compound, symmetry, system, measured, theory, remark, result
Hg3Bi4Sb2, C2/m, -, -, r2SCAN+rVV10, -, E_form 0.1 eV/atom
K2SrCdSb2, Pmc2_1, -, -, DFT-r2SCAN, -, crystal density 4.26 g/cc; ΔE vs. competing phases -14 meV/atom; atomization energy per atom 2.40 eV/atom
YBi(BO3)2, R-3, (01-12) surface, -, DFT-r2SCAN, perhaps lowered by a distortion, γ_surf 0.7 J/m2
Cu2ZnSiTe4, I-4, -, -, DFT-r2SCAN, -, E_form -0.2 eV/atom
dicobalt boride (Co2B), I4/mcm, (332) face, -, DFT-r2SCAN, -, work function φ 4.9 eV
V2GaN, P63/mmc, -, -, DFT-PBEsol, -, crystal density 6.77 g/cc; ΔE vs. competing phases -24 meV/atom; density of states at the Fermi level 0.74 per eV per atom
IrOs3Te8, R-3, -, -, r2SCAN+rVV10, -, net magnetic moment μ 0.0 μB per atom
beta-Li3TaO4, C2/c, -, volume = 9.39 Å³/atom (diffraction), the RPA on the volume (on r2SCAN's orbitals), -, V_0 (RPA) 9.29 Å^3/atom
scheelite-type potassium tetraoxotechnetate(VII), I4_1/a, -, -, DFT-HSE06, -, calculated E_g 4.8 eV
CaMn3Ti4O12, Im-3, -, -, PBEsol+DMFT at 600 K, -, "proportion of states on the magnetic ions at the poorer edge of the DMFT band gap, defined as 0 if the gap is absent or set by a broad band 1 %"
antiperovskite Sc3InN(111) surface, -, -, -, DFT-r2SCAN, -, work function φ 4.2 eV
ThAu2Cd, Fm-3m, -, -, DFT-r2SCAN, -, incompressibility 110 GPa
Mg2RuO4, P4_122, bands: r2scan, -, DFT-r2SCAN, -, energy width W of the d bands nearest the Fermi level 1.52 eV; largest transfer integral within the frontier d-band manifold 0.376 eV; on-site energy spread within the frontier d manifold 0.23 eV
zinc-blende GaBi, F-43m, -, -, r2SCAN+rVV10, -, shear modulus μ 24 GPa; Young's modulus (Y) 61 GPa
calcium nitride chloride (Ca2NCl), R-3m, -, -, "diffusion Monte Carlo on cohesion (with LDA's fixed nodes, against r2SCAN+rVV10)", -, DMC correction to E_coh -0.30 eV/atom
LiTm3In4, P4/mmm, -, -, DFT-r2SCAN, -, crystal density 8.57 g/cc; ΔE vs. competing phases 11 meV/atom; density of states at the Fermi level 0.40 per eV per atom